compound & space group & case & method & remark & result & experimental value \\
\hline
ordered Zr$_{0.5}$Ti$_{1.5}$Mo$_{3}$Cr & R3m & - & hybrid DFT (HSE06) & - & cell volume per atom 16 A^3/atom & - \\
Au$_{2}$SbTe & P$\bar{6}$m2 & - & DFT-PBEsol & - & bulk modulus 97 GPa & - \\
ordered Cd$_{0.5}$Hg$_{0.25}$Zn$_{0.25}$Se & I$\bar{4}$ & - & DFT-PBEsol & - & cell volume per atom 27 A^3/atom & - \\
CsCl-type LaIn & Pm-3m & - & WC & - & DOS near E$_{F}$ (about ±0.2 eV) 0.581 states/eV per atom; average band velocity magnitude at E$_{F}$ 3.335 10⁵ m/s & - \\
ZrTeS$_{4}$ & P2/m & - & rev-vdW-DF2 & doubtful & conduction-band effective mass 0.47 m0 & - \\
LiTaN$_{2}$ & I$\bar{4}$2d & on the lattice of LiVN2 & DFT (r2SCAN) & - & total (electronic + ionic) dielectric constant 10 & - \\
chalcopyrite ZnSnAs$_{2}$ & I$\bar{4}$2d & - & DFT (LDA) & without LO-TO splitting & ω$_{max}$(Γ) 252 cm-1 & - \\
Pb$_{3}$P$_{4}$ & P$\bar{4}$3m & - & hybrid DFT (HSE06) & - & calculated band gap E$_{g}$ 0.5 eV & - \\
SnVGe2 & Pmc21 & - & hybrid DFT (HSE06) & without LO-TO splitting & ω$_{max}$(Γ) 316 cm-1 & - \\
Rh2Pd3 & I4/mmm & on the lattice of Rh2Ni3 & DFT (r2SCAN) & - & mean nearest-neighbour (NN) spacing 2.558 Å; average of the 12 shortest interatomic distances from the Pd site 2.579 Å & - \\
SO$_{2}$ & Fdd2 & - & hybrid DFT (HSE06) & - & cell volume per atom 24 A^3/atom & SO2 (Aea2): volume 18.45 Å³/atom (143 K, diffraction) \\
CsGaC$_{2}$S$_{6}$ & R$\bar{3}$ & - & DFT-PBEsol & doubtful & total (electronic + ionic) dielectric constant 13 & - \\